Calculations on LuAlO3 [Pnma] with r2SCAN, quasi-harmonic to first order yield an average linear CTE at room temperature (r2SCAN) of 7.1 10⁻⁶/K, a mean αL (r²SCAN, 300–1000 K) of 8.7 10⁻⁶/K, a r2SCAN Grüneisen parameter γ at room temperature of 1.52 and a constant-volume thermal pressure coefficient at room temperature from the r2SCAN functional of 4.56 MPa/K.
With a learned potential, on slabs that it relaxed and DFT didn't, we obtain for mercuric selenide [Pm] a ⟨γ⟩_Wulff (MLIP-relaxed slabs, not DFT-relaxed) of 0.20 J m⁻², a relative area of the predominant {hkl} family on the equilibrium crystal shape (ECS), from MLIP-optimized slabs without DFT reoptimization of 55 %, a Wulff shape flatness (MLIP-relaxed slabs, no DFT relaxation) of 2.34, a Wulff shape elongation (MLIP-relaxed slabs, no DFT relaxation) of 1.17 and a sphericity of the equilibrium crystal shape from slabs relaxed with a machine-learning potential rather than DFT of 0.78.
Calculations on Ir3Ru9Pr5CsSi10Sb2 [Pmm2] with DFT (r2SCAN) yield a heat of formation of -0.88 eV per atom.
With DFT (r2SCAN), we obtain for the Hf15PbO32(1-31) surface [P1] a surface energy per unit area of 1.45 J m⁻².
With r2SCAN+U, we obtain for Mn3NiZnO8 [R-3m] a volume per atom of 10.9 Å³ per atom.
With DFT (r2SCAN), we obtain for Al6Zn2Cu3Li3SeS13 [P1] an electronic contribution to the dielectric constant from r2SCAN of 5.07.
Experimentally, Al2GaN3 (alloy, P63mc) has a band gap of 4.87 eV (film, optical transmittance and reflectance). With evGW0, we obtain for Al2GaN3 [Cmc2_1] a calculated bandgap of 5.55 eV.
Calculations on Hf8ZnCd3Ca4O24 [Pmc2_1] with DFT (r2SCAN) yield a volume per atom of 12.5 Å³ per atom.